First-principles data

r2SCAN+rVV10 run on AcCe2Rb3S6 [C2/m, no. 12] finished: Ac 5f PDOS per atom integrated over occupied states = 0.4, actinium 5f band centre (filled states only, valence band top at zero) = -2.75 eV, S 3p PDOS per atom integrated over occupied states = 4.9, sulfur 3p band centre (filled states only, valence band top at zero) = -2.90 eV
DFT (r2SCAN) run on Au2RhMg8 [C2/m, no. 12] (remark: metallic, and in good metals electrons carry most of the heat) finished: Pugh's ductility index (B/G) = 2.30, longitudinal speed of sound = 4.27 km s⁻¹, v_t = 2.24 km s⁻¹, average sound velocity = 2.50 km s⁻¹, T_D = 280 K, amorphous limit of the lattice thermal conductivity = 0.68 W/m-K
DFT (r2SCAN) run on PdHgP2O7 [C2/c, no. 15] finished: stiffness coefficient c46 = 13.4 GPa
r2SCAN+rVV10 run on MoNd2Te3O12 [Pnma, no. 62] finished: cell volume per atom = 14.7 Å^3/atom [lab value: volume 14.87 Å³/atom (293 K, diffraction)]
DFT (r2SCAN) run on Sn2Rh4Ni2B [I4/mmm, no. 139] (remark: metallic, and in good metals electrons carry most of the heat) finished: Pugh's ductility index (B/G) = 2.47, longitudinal speed of sound = 5.52 km s⁻¹, v_t = 2.83 km s⁻¹, average sound velocity = 3.17 km s⁻¹, T_D = 395 K, amorphous limit of the lattice thermal conductivity = 1.1 W/m-K
DFT (r2SCAN) run on Ga5Pt3Sr2 [Ibam, no. 72] finished: hyperbolic spectral bandwidth Δ(ħω) = 0.00 eV, interband ε_2 averaged over 800–2500 nm = 41
DFT (r2SCAN) run on CaLa3Al8 [R3m] finished: colour parameter L* = 83, a* = -1, CIELAB b* (+ yellow, − blue) = 2, chroma C* = 2
DFT (r2SCAN) run on RaCe2CoS5 [I4/mcm] finished: energy above the hull (EAH) = 0.0 meV per atom, E_coh per atom = 5.22 eV/atom, mass per unit volume = 5.59 g/cm^3, formation enthalpy with spin-orbit coupling = -2.006 eV/atom
DFT (r2SCAN) run on CoMnTa [Imma, no. 74] finished: colour parameter L* = 82, a* = 0.00, CIELAB b* (+ yellow, − blue) = 2, chroma C* = 2
DFT (r2SCAN) run on AuO [I41/a, no. 88] finished: formation energy from the elements = -0.08 eV/atom
r2SCAN+rVV10 run on C16H18CuN4O12 [P-1, no. 2] finished: average net Bader charge per N atom = -1.36 e, average net Bader charge per H atom = 0.39 e, average net Bader charge per Cu atom = 1.26 e, average net Bader charge per C atom = 0.76 e, average net Bader charge per O atom = -1.24 e
DFT (r2SCAN) run on CdPt5As [P4/mmm, no. 123] finished: ε_1 at 633 nm = -8.2, ε_2 at 633 nm = 34